Simulation summary

Task: estimate the PBEsol result for the (11-20) facet of C2Hf2NZr (space group P3m1) (6.5 Å film).
Answer: near-Fermi-level density of states (DOS, window half-width ≈ 0.2 eV) 0.493 states/eV per atom

Task: estimate the HSE06 result for a neutral I vacancy (VI) in a sheet of AcITl (24-atom cell).
Answer: thickness excluding van der Waals radii 8.577 Å, average outward breathing displacement of the defect's nearest neighbours -0.027 Å and greatest distance moved by any host atom 0.052 Å

Q: What does SOGGA give for the (010) surface of CuGeNO (space group Pmc21) (6.7 Å film) (remark: doubtful: it includes the strain energy of another functional's geometry)?
A: The γ_surf is 1.2 J m⁻².

Q: What does PBEsol give for the (100) facet of Ga2IrPdSr (space group P4/nmm) (8.7 Å film)?
A: The calculated band gap is 0.0 eV.

Q: What does HSE06 give for the (010) facet of CdRb2S4Zn2 (space group C2/m) (7.7 Å film)?
A: The mean distance to the closest neighbouring atom is 2.505 Å, the slab thickness d between the centres of the outermost atoms is 6.666 Å and the shortest interatomic distance is 2.175 Å.

Q: What does BEEF-vdW give for Ti2TaNbAl12 (space group P4/mmm) (remark: doubtful: it includes the strain energy of another functional's geometry)?
A: The ΔE_f is -0.4 eV per atom.

Task: estimate the r2SCAN+rVV10 result for neutral C in an interstitial position (C(i)) in GaNi2Y (space group P63/mmc) (32-atom cell).
Answer: near-Fermi-level density of states (DOS, window half-width ≈ 0.4 eV) 0.576 states/eV per atom

Task: estimate the PBEsol+DMFT result for the (100) surface of LaPd2GaGe (space group P4/nmm) (4.3 Å film).
Answer: calculated band gap 0.0 eV

Q: What does r2SCAN give for a neutral Ti vacancy in CdTiO3 (space group Pmc21) (40-atom cell)?
A: The calculated largest gap near E_F is 1.532 eV and the calculated highest occupied to lowest unoccupied eigenvalue gap is 0.023 eV.
When undoped CdTiO3 (Pnma) is measured, the band gap is 2.8 eV (powder, diffuse reflectance).

Q: What does LDA give for neutral O in an interstitial position (O(i)) in AgAl6Cu (space group Fm-3m) (32-atom cell)?
A: The near-Fermi-level density of states (DOS, window half-width ≈ 0.4 eV) is 0.346 states/eV per atom.

Task: estimate the r2SCAN+rVV10 result for Nb10Se3O (space group Amm2).
Answer: near-Fermi-level density of states (DOS, window half-width ≈ 0.4 eV) 0.672 states/eV per atom

Q: What does MS0 give for a neutral O vacancy (next to 2 Ta) in Ba3FeTa2O9 (space group P-3m1) (30-atom cell, from the pure elements) (remark: doubtful: it includes the strain energy of another functional's geometry)?
A: The formation enthalpy is 6.2 eV.